Computed values

SrW2O6 (space group C2/m) by r2SCAN -> median of the energy distribution of optical transitions 6.393 eV
rhodochrosite (manganous carbonate), +1% uniaxial strain along [0001] by PBEsol -> average volume per atom 10.1 Å³ per atom [lab value: unstrained MnCO3 (R-3c): volume = 10.32 Å³/atom (diffraction)]